Compound	Symmetry	Case	Theory	Remark	Work function [eV]	experimental value
1T-TaSe₂	-	sheet, 2L	optB88-vdW	-	5.01	TaSe2 (P63/mmc): work function = 5.5 eV (film, 4 layers, in-situ ultraviolet photoemission)
Zr₄CN₃(112̄0) slab	#166	4.9 Å slab	DFT (PBE)	-	3.10	-
L11 PdPt(112̄0) slab	-	5.5 Å slab	DFT (PBEsol)	-	5.32	-
In	I4/mmm	(001) surface, 6.8 Å film	r2SCAN meta-GGA	doubtful	4.27	In (tetragonal, I4/mmm): work function = 4.12 eV
MoTiGe₂Si₂(100) slab	#5	4.2 Å slab	DFT (PBEsol)	-	4.63	-
Pt₃Ti	-	(111) film, thickness ≈ 9 Å, Ni substituted for the outermost Pt	DFT (PBEsol)	-	4.74	-
Co2AgCu4	C2/m	(100) surface, 15.8 Å film	r2SCAN meta-GGA	-	4.55	-
tetragonal TiH₂(101) slab	-	12.6 Å slab	DFT-LDA	-	4.48	-
Cu₃Pt(100) slab	#10	8.4 Å slab	DFT-LDA	-	5.25	-
Ti2CTe2	I4/mmm	sheet, 1 layer	r2SCAN+rVV10	-	4.64	-
SnPtZr(110) slab	#216	11.3 Å slab	r2SCAN+D3(BJ)	-	4.21	-
Ti₂ZrHf₂N₅(010) slab	#44	6.6 Å slab	r2SCAN+rVV10	-	2.26	-
hexagonal-diamond Ge	P63/mmc	(0001) surface, 13.2 Å film, hydrogen-capped	DFT-LDA	-	4.35	-
In₂Li(0001) slab	#164	14.4 Å slab	DFT (PBE)	doubtful: the k-mesh, or the interpolation on it, may be too coarse	4.21	-
NbSeTe	P63mc	sheet, 2 layers	PBE+D3(BJ)	doubtful	5.24	-
Ti2CN	R-3m	(11-20) surface, 6.1 Å film	WC	-	3.37	-